Simulation summary

Formula  Space group  System  Method  Remark  Result  measured
pyrochlore Lu2Mn2O7  -  at 4 GPa  HSE06  -  maximum local spin moment 3.010 Bohr magnetons  -
Ti2NbWCo4Al4  #8  -  vdW-DF-C09  -  DOS near EF (about ±0.4 eV) 0.694 states/eV per atom  -
CoAu3Al4  #164  on the lattice of CoAu3Sn4  r2SCAN  -  DOS near EF (about ±0.2 eV) 0.548 states/eV per atom  -
Al2VCr2N5  #160  -  MACE-MPA-0 (machine-learned potential)  -  elastic constant C44 103.9 GPa; Poisson's ratio from the Hill-averaged bulk and shear moduli 0.274; polycrystalline longitudinal elastic wave velocity vl 7.675 km/s; transverse sound velocity vt of the polycrystalline aggregate 4.282 km/s; Debye temperature from elastic wave velocities 693.6 K  -
L10 CoPt  -  +3.38% shear strain between [100] and [001]  PBEsol  -  calculated VBM–CBM gap 0.00 eV  unstrained CoPt (phase not stated): band gap 0 eV (metallic, no gap)
C14H10As4  #2  -  LDA  doubtful: it includes the strain energy of another functional's geometry  ΔEf 0.17 eV per atom  -
Ba2Ag2Pd2Sb3  I-4m2  -  PET-OMat-S (machine-learned potential)  -  Voigt–Reuss–Hill shear modulus 20.96 GPa; modulus of elasticity (Hill average) 55.21 GPa; elastic constant C11 80.68 GPa; elastic constant C12 26.01 GPa; elastic constant C13 39.29 GPa; elastic constant C33 84.34 GPa  -
CaCo2Ge2  I4/mmm  on the lattice of GdCo2Ge2  LDA+U  -  DOS near EF (about ±0.4 eV) 0.564 states/eV per atom  -
ordered Sc0.75In0.25N  #221  +2% biaxial strain in the (001) plane  PET-OMat-S (machine-learned potential)  -  mean atomic volume 12.3 Å3/atom  -
LaPdCuGa  #160  -  HISS+SOC  -  mean atomic volume 20.5 Å3/atom  -
ZnTlGaSe2Te2  #5  on the lattice of ZnInGaSe2Te2  PBEsol  doubtful: the gap is so narrow that the bands may be inverted  directional harmonic mean hole mass ⟨1/mh*⟩⁻¹ 0.122 mₑ  -
Al8N2P4SbAs  #38  -1.5% uniaxial strain along [001]  PBEsol  -  DOS near EF (about ±0.4 eV) 0.074 states/eV per atom; strain-induced change in total energy 0.883 meV per atom; axial stress under uniaxial loading (tensile positive) -0.968 GPa  -
Ti3CrAl2C2  #156  -  PBEsol  -  mean atomic volume 12.8 Å3/atom  -
PtNi  #166  spins alternating (11-20) planes  PBEsol  -  magnetic moment per atom 0.00 μ_B/atom  Ni0.5Pt0.5 (alloy, Fm-3m): saturation moment per atom 0.22 μB (average moment per atom)
scandium antimonide  #123  -  PBEsol+SOC  -  DOS near EF (about ±0.2 eV) 1.222 states/eV per atom  -
ZnCs2CdF6  P4/mmm  at 3 GPa  B1WC  -  calculated VBM–CBM gap 5.14 eV  -
K2GeBr4  #139  -  MS0  -  ΔEf -1.36 eV per atom  -
KHCl2  #11  -  rev-vdW-DF2  doubtful  mean atomic volume 25.3 Å3/atom  -
Mg6WO8  #225  -  PBEsol  -  DOS near EF (about ±0.4 eV) 0.470 states/eV per atom; Voigt–Reuss–Hill shear modulus 93.80 GPa; modulus of elasticity (Hill average) 229.2 GPa; elastic constant C11 241.9 GPa; elastic constant C12 84.84 GPa; elastic constant C44 105.6 GPa  -
C15 uranium dialuminide  -  +0.8% uniaxial strain along [001]  PET-OMat-S (machine-learned potential)  -  strain-induced change in total energy 0.709 meV per atom; axial stress under uniaxial loading (tensile positive) 1.468 GPa  -
ordered ZnS0.25Se0.75  #38  -1.5% uniaxial strain along [010]  LMBJ  -  directional harmonic mean hole mass ⟨1/mh*⟩⁻¹ 0.430 mₑ  -
Ag2Se3  #71  -  r2SCAN  -  ΔEf 0.09 eV per atom  -
Mg2Sc2O5  #194  -3% uniaxial strain along [1-100]  HSE06  -  calculated lowest direct bandgap 5.146 eV; strain-induced change in total energy 5.310 meV per atom; axial stress under uniaxial loading (tensile positive) -4.452 GPa  -
Sr2CaSe3  Cmcm  +1.12% shear strain between [001] and [010]  PBEsol  doubtful  electron band mass 0.50 mₑ  -